Calculated properties

Within DFT-HSE06, Li2YScSe3S (Pm) is found to have a theoretical bandgap energy of 2.32 eV.
PdNi2Al (P4/mmm) (-1.5% uniaxial strain along [001]) was studied in HISS (remark: doubtful: it relaxed to a cell whose proportions differ from the given one's by over 8%), where its theoretical bandgap energy equals 0.00 eV.
SrVF₆ (R3̄m, rhombohedral) (+1% biaxial strain in the (11-20) plane) was studied in r2SCANh, where its theoretical bandgap energy equals 2.27 eV.
Zr₈Co₂CuNi (P422, tetragonal) was studied in DFT-PBEsol, where its theoretical bandgap energy equals 0.00 eV.
Within DFT-r2SCAN, SnNb2O6 (C2/c) (-4.5% biaxial strain in the (001) plane) is found to have a theoretical bandgap energy of 1.80 eV. In the lab, unstrained SnNb2O6 (C2/c) shows a band gap of 2.3 eV.
MgB₂GeN₄ (I4̄2m, tetragonal) was studied in PBEsol+D3(BJ)-ATM, where its theoretical bandgap energy equals 3.04 eV.
MgCd₂HgSSe₃ (Pm, monoclinic) was studied in evGW0@PBEsol, where its theoretical bandgap energy equals 1.26 eV.
LaAgZnSb₂ (P3m1, trigonal) was studied in HSE12s, where its theoretical bandgap energy equals 0.22 eV.
moganite (SiO2) (C2/c) (+1% biaxial strain in the (010) plane) was studied in DFT-HSE06, where its theoretical bandgap energy equals 7.69 eV. In experiments on unstrained SiO2 (phase not stated), the band gap is 9.0 eV (indirect).
Within GAM, Hg3ZnSeTe3 (Pmm2) (+2.4% biaxial strain in the (001) plane, other dimensions held) is found to have a theoretical bandgap energy of 0.00 eV.
Within DFT-HSE06, Ni₆Ge₂Si (P6̄2m, hexagonal) (+1% biaxial strain in the (0001) plane) is found to have a theoretical bandgap energy of 0.00 eV.
Within WC, Pt₂Si₂S₃O₃ (Cm, monoclinic) is found to have a theoretical bandgap energy of 1.20 eV.